Within r2SCAN meta-GGA, Rb2Na4Ag2SO3 in Pm (remark: doubtful) is found to have a directionally averaged hole effective mass (harmonic mean) of 2.022 m_0.
Within BLYP, Heusler ScCu2In in Fm-3m is found to have a calculated band gap of 0.00 eV.
Cs₂SI₄ in No. 139 was studied in DFT (PBEsol), where its low-frequency dielectric constant equals 7.8.
NiPt₃Si₈ in No. 221 was studied in DFT-LDA, where its electronic density of states near the Fermi level (within about 0.4 eV) equals 0.339 states/eV per atom.
Within r2SCAN meta-GGA, La₄Pt₂Si₅Ge in No. 42 is found to have an average volume per atom of 22.2 Å³/atom.
YCuNiP₂ in No. 119 (keeping the CaCuNiP₂ lattice) was studied in optB88-vdW, where its electronic density of states near the Fermi level (within about 0.2 eV) equals 0.470 states/eV per atom.
As measured, unstrained CdS (F-43m) has a volume of 24.81 Å³/atom (diffraction). Within Stillinger-Weber (force field), zinc-blende CdS in F-43m (-1% uniaxial strain along [110]) is found to have an average volume per atom of 24.7 Å³/atom.
SrMg₂Sb₂ in No. 139 (keeping the SrMg₂Bi₂ lattice) was studied in HSE06 hybrid DFT, where its mean nearest-neighbour distance equals 3.072 Å and its mean Sb-site bond distance (CN = 4) equals 2.901 Å.
Within r2SCAN meta-GGA, In6Sb2Se3S in Amm2 is found to have a density of 6.441 g/cc, a mean nearest-neighbour distance of 2.801 Å, a lattice constant a of 5.963 Å, a b-axis lattice constant of 5.960 Å, a c-axis lattice parameter of 17.43 Å and an average distance from Se to its 6 nearest neighbors of 2.959 Å.
thortveitite-type In2Ge2O7 in C2/m (+3.6% shear strain between [100] and [010]) was studied in MACE-MPA-0 (machine-learned potential) (remark: without LO-TO splitting), where its highest optical phonon frequency at Γ equals 914 cm-1.
Within HSE06 hybrid DFT, K₂FCl in No. 166 is found to have an average volume per atom of 25.1 Å³/atom.
PbGe₈Si₃ in No. 156 was studied in MACE-MPA-0 (machine-learned potential), where its average volume per atom equals 24.0 Å³/atom.
Within DFT-LDA, CsRbKBi in F-43m is found to have an effective mass of electrons of 0.05 m_0.
Within HISS, SrNiSn₂Ge in No. 107 is found to have a calculated band gap of 0.00 eV.
GaCuOS in R-3m was studied in r2SCAN meta-GGA, where its average volume per atom equals 12.8 Å³/atom.
Within HSE06 hybrid DFT, BeMg₃STe₃ in No. 160 is found to have a calculated E_g^dir of 2.680 eV.